Simulation summary

ZrCs$_{2}$Cl$_{6}$ (Fm-3m, #225) / hybrid DFT (HSE06) / calculated E$_{g}$: 4.95 eV [experiment: ZrCs2Cl6 (Fm-3m): optical gap 4.77 eV (nanostructure, UV-visible absorption onset)]
BiSr$_{2}$Cl (R-3m, #166) / r2SCAN+rVV10 / calculated E$_{g}$: 0.95 eV
TlLaSe2 (R-3m) / DD-r2SCANH with spin-orbit coupling / calculated E$_{g}$: 2.44 eV
chalcopyrite GaAgS$_{2}$ (I-42d, #122) / r2SCAN+rVV10 / calculated E$_{g}$: 1.57 eV [experiment: band gap 2.7 eV (chalcopyrite, 298 K)]
BiBa$_{2}$Cl (R-3m, #166) / hybrid DFT (HSE06) / calculated E$_{g}$: 1.25 eV
chalcopyrite CuAlSe2 (I-42d) / DFT (r2SCAN) / calculated E$_{g}$: 1.50 eV [experiment: band gap 2.72 eV (298 K, direct)]
FeSi-type MnSi / DFT (r2SCAN) / calculated E$_{g}$: 0.00 eV [experiment: band gap 0 eV (a metal, no gap)]
BeIn2S4 (I-42m) / DD-RSH-CAM with spin-orbit coupling / calculated E$_{g}$: 3.26 eV